DFT results

Crystal  Space group  System  Theory  Mean atomic volume [Å³/atom]  experiment
HfSiC2  R3m  -  DFT-r2SCAN  13.1  -
LiPdGa2  Fm-3m  -  DFT-r2SCAN  14.3  volume 13.87 Å³/atom (diffraction)
TaW3S8  Pmm2  -  r2SCAN+D3(BJ)  18.3  -
ZrSiC2  P3m1  25% unlike-species pairs, P3m1 ordering  DFT-PBEsol  13.2  -
GeBiSbS4  I-4m2  -  DFT (LDA)  22.5  -
TaN  P6_3/mmc  -  PET-MAD-S 1.6 (machine-learned potential)  10.7  volume 9.89 Å³/atom (diffraction)
CdInAlO4  R3m  pressurized to 10 GPa  PET-MAD-S 1.6 (machine-learned potential)  11.6  -
MnP-type NiSi  Pnma  ε_biax = -1.5% in the (100) plane  DFT (LDA)  11.3  unstrained NiSi (Pnma): volume 12.10 Å³/atom (diffraction)
alpha-quartz SiO2  P3121  -1% biaxial strain in the (0001) plane  DFT-PBE  13.2  unstrained SiO2 (P3221): volume 12.55 Å³/atom (diffraction)
TiO2  Fd-3m  -  GFN1-xTB (tight binding)  21.2  TiO2 (P42/mnm): volume 10.41 Å³/atom (diffraction)
Sn2GePb  P-4m2  -  PET-MAD-S 1.6 (machine-learned potential)  33.6  -
Mo2Ti3N5  I4/mmm  -  DFT-r2SCAN  9.8  -
NbVO5  Cm  -  MACE-MPA-0 (machine-learned potential)  13.7  -
Al3SbAs2  P3m1  -  DFT-PBEsol  24.9  -
hexagonal close-packed Ti  -  +1.5% uniaxial deformation along [0001]  EAM (force field)  17.8  unstrained Ti (P63/mmc): volume 17.66 Å³/atom (diffraction)
LiMnF3  Pm-3m  -  PET-OMat-S (machine-learned potential)  14.6  -
TaZr2N3  I4/mmm  +4.5% uniaxial deformation along [100]  DFT-r2SCAN  11.8  -
Al2NP  R3m  -0.8% uniaxial strain along [1-100]  BLYP  16.0  -
Ta2O5  Pmmn  -  DFT-PBE  14.2  Ta2O5 (Pmmm): volume 12.73 Å³/atom (diffraction)
pyrite-type RuO2  -  -  MACE-MPA-0 (machine-learned potential)  10.0  RuO2 (P42/mnm): volume 10.45 Å³/atom (diffraction)
Cd4SnS3Te2  I4mm  at 0.5 GPa  DFT-r2SCAN  24.4  -
Cu3Co2Ni  P4/mmm  -  DFT-PBE  11.5  -
Ba2SI2  Ibam  -3% uniaxial strain along [010]  PET-MAD-S 1.6 (machine-learned potential)  44.1  -
WMo5N6  C2/m  -  PET-MAD-S 1.6 (machine-learned potential)  10.0  -
OsSnSe  Pmn2_1  -  DFT-PBE  20.1  -
InGa2P2As  P3m1  pressurized to 4 GPa  PET-MAD-S 1.6 (machine-learned potential)  21.7  -
ordered Mg0.2Zn0.8O  Imm2  +2.4% uniaxial deformation along [010]  DFT-r2SCAN  11.9  -
PdAg7  Pmm2  -  MACE-MPA-0 (machine-learned potential)  17.6  -
Cd2Sn2SSe3  R3m  ε_biax = +2% in the (10-10) plane  DFT (LDA)  23.5  -
CoPtSi2  Pmc2_1  -  PET-OMat-S (machine-learned potential)  13.5  -
PdNiGeSi  Pmm2  pressurized to 3 GPa  DFT-PBE  13.7  -
NbSnO4  Cmmm  pressurized to 3 GPa  AM05  12.2  -